DFT results

monoclinic Cs2Na3LiSbAs in Pm, No. 6
functional: DFT-PBEsol
calculated Eg (direct): 0.404 eV

Y3Ga2InN6 in C2/m
functional: TM
remark: doubtful: the gap is so narrow that the bands may be inverted
mh* (harmonic average over directions): 0.579 mₑ

tetragonal TiNbPt6 in P4/mmm, No. 123
functional: r²SCAN+SOC
V/N: 15.4 Å³ per atom

LaHf2Cd3In6 in C2/m
functional: DFT (r2SCAN)
V/N: 23.0 Å³ per atom

orthorhombic Ba2Rh4Ge2AsP in Amm2, No. 38
functional: SOGGA
V/N: 20.2 Å³ per atom

Ba3Cu2O5 in Immm
functional: CHGNet 0.3.0 (machine-learned potential)
lowest zone-centre optic mode frequency (negative when imaginary): 39.94 cm^-1

rhombohedral CdSiCl6 in R-3, No. 148
functional: DFT-PBEsol
E_form: -1.03 eV per atom

monoclinic Rb2TlGaSe6 in Cm, No. 8
functional: optB88-vdW
calculated band gap: 0.00 eV

orthorhombic perovskite yttrium indium oxide, +3% biaxial strain in the (001) plane
functional: hybrid DFT (HSE06)
remark: without LO-TO splitting
maximum zone-center phonon frequency (no LO-TO splitting): 617 cm^-1
observed: unstrained YInO3 (P63cm): highest zone-centre phonon = 611 cm⁻¹ (powder, 295 K, Raman)

orthorhombic In2Al2NAs3 in Amm2, No. 38
functional: rSCAN
remark: doubtful: it includes the strain energy of another functional's geometry
E_form: -0.40 eV per atom

tetragonal W3Fe5 in P4/mmm, No. 123, at 1.5 GPa
functional: PBEsol+DMFT
largest long-lived d-shell local moment in the paramagnetic state: 1.496 μ_B
highest instantaneous on-site magnetic moment of the d electrons: 2.159 μ_B

tetragonal SrFe2S4 in I4/m, No. 87
functional: MS-PBEl
remark: doubtful: it includes the strain energy of another functional's geometry
E_form: -0.85 eV per atom

hexagonal MoTaS2Se2 in P-6m2, No. 187
functional: HSE06+D3(BJ)
mean density of states in a window of roughly ±0.2 eV centred on EF: 0.347 states/eV per atom

hexagonal SrPdCu4 in P-6m2, No. 187
functional: optB86b-vdW
calculated band gap: 0.00 eV

tetragonal Ga2S2Te in I4_1md, No. 109, -0.75% biaxial strain in the (110) plane
functional: DFT-PBEsol
remark: without LO-TO splitting
maximum zone-center phonon frequency (no LO-TO splitting): 380 cm^-1

tetragonal Hf3VC2N2 in P4mm, No. 99
functional: SCAN
remark: doubtful: the run may have ended in a false, metastable or unconverged electronic or spin state
E_form: -1.32 eV per atom